As measured, CuBiS2 (Pnma) at ambient pressure has a volume of 21.85 Å³/atom (diffraction). PET-MAD-S 1.6 (machine-learned potential) gives emplectite CuBiS₂ (at 4.5 GPa) an average volume per atom of 20.5 Å3/atom.
PBEsol predicts that ZrMoSi2 (P21/m) has a min. optical phonon freq. at Γ (imag. as negative) of 135.4 1/cm.
r2SCAN predicts that Ti₃N₂ (R-3c, #167) has an average volume per atom of 11.1 Å3/atom.
r2SCAN gives Sn₄PbSe₅ (I4/m, #87) (at 8 GPa) a min. optical phonon freq. at Γ (imag. as negative) of 44.25 1/cm.
PBEsol predicts that MnFeZnAl₃ (I4/mmm, #139) (remark: without LO-TO splitting) has a highest-frequency Γ mode without LO–TO splitting of 380 1/cm.
WC gives TaAl (Cmmm, #65) a DOS within ~0.2 eV of E_F of 0.361 states/eV per atom, a mean magnitude of the group velocity on the Fermi surface of 5.725 10⁵ m/s, an orientationally averaged unscreened plasma frequency of 5.090 eV and a direction-averaged ρλ of 13.98 10⁻¹⁶ Ω m².
r2SCAN+D3(BJ) predicts that V2S3Se (Pm) has a DOS within ~0.2 eV of E_F of 0.195 states/eV per atom, a spin polarisation in the vicinity of the Fermi level of -68.36 % and a maximum atom-resolved spin moment of 0.999 μ_B.
PET-OMat-S (machine-learned potential) gives rock-salt BaO (+1% biaxial strain in the (001) plane, other dimensions held) a min. optical phonon freq. at Γ (imag. as negative) of 64.04 1/cm.
PBEsol+D3(BJ) gives Na₅H₄F (R-3m, #166) a calculated energy gap of 3.41 eV.
HSE06 gives Nb2IrPt5 (I4/mmm) (-1% uniaxial strain along [100]) a DOS within ~0.2 eV of E_F of 0.704 states/eV per atom, a total energy per atom referenced to zero strain of 1.617 meV/atom and a uniaxial tensile stress (negative in compression) of -3.429 GPa.
HSE06+D3 predicts that BeSe (P4/nmm, #129) has a min. optical phonon freq. at Γ (imag. as negative) of 136.8 1/cm.
Experimentally, Au (Fm-3m) has a band gap of 0 eV (a metal, no gap). HISS gives hcp Au a calculated energy gap of 0.00 eV.
PBEsol predicts that Ca2LaTaO6 (C2/m) (+1.12% shear strain between [100] and [010]) (remark: without LO-TO splitting) has a highest-frequency Γ mode without LO–TO splitting of 762 1/cm.
WC predicts that V4AlC2P (P-6m2) has a calculated energy gap of 0.00 eV.
PET-MAD-S 1.6 (machine-learned potential) predicts that Ga₂BNSb₂ (Imm2, #44) (remark: doubtful: the cell is unstable against strain in DFT) has a Voigt–Reuss–Hill shear modulus of 27.84 GPa, an E_Hill of 74.14 GPa, a Hill-averaged Poisson ratio of 0.331, a longitudinal acoustic velocity (polycrystalline average) of 4.218 km s⁻¹, a v_t (polycrystal) of 2.118 km s⁻¹ and a Debye temperature from elastic constants of 269.0 K.
Experimentally, unstrained Co2B (tetragonal CuAl2-type, I4/mcm) has an ordered moment of 0.8 μB (for Co). HSE06 predicts that Co₂B (I4/mcm, #140) (+0.8% biaxial strain in the (001) plane) has a DOS within ~0.2 eV of E_F of 0.239 states/eV per atom, a spin polarisation in the vicinity of the Fermi level of -14.85 %, a maximum atom-resolved spin moment of 1.701 μ_B, a total energy per atom referenced to zero strain of 1.304 meV/atom and an average in-plane normal stress (+ tensile, − compressive) of 2.103 GPa.
MACE-MPA-0 (machine-learned potential) predicts that Rh₄NiAu (P4/mmm, #123) has a ΔH_f of 0.10 eV/atom.
BEEF-vdW predicts that Co2NiIn3 (C2/m) has a calculated energy gap of 0.00 eV.
rev-vdW-DF2 predicts that ordered Hf₀.₅Zr₀.₅S₂ (C2/m, #12) (-3% uniaxial strain along [010]) has an average volume per atom of 22.5 Å3/atom.
PBEsol gives Rh₂ZnSi₂ (P4/mbm, #127) a min. optical phonon freq. at Γ (imag. as negative) of -55.25 1/cm.
In the lab, unstrained KNbO3 (orthorhombic perovskite, Amm2) shows a highest zone-centre phonon of 602 cm⁻¹ (ceramic, 300 K, Raman scattering). HSE06 predicts that tetragonal KNbO₃ (-4.5% uniaxial strain along [001]) (remark: doubtful: two programs disagree under PBEsol; without LO-TO splitting) has a highest-frequency Γ mode without LO–TO splitting of 500 1/cm.
Experiment gives unstrained GeSe2 (P21/c) a band gap of 2.74 eV (at an unstated temperature). PBEsol gives GeSe₂ (I-42d, #122) (+1.5% biaxial strain in the (110) plane) a calculated energy gap of 1.39 eV.
TPSSh predicts that Sr₂AgAuO₄ (C2/m, #12) has a calculated energy gap of 1.48 eV.
MS1 gives hexagonal Fe₂Ge (remark: doubtful) an average volume per atom of 12.2 Å3/atom.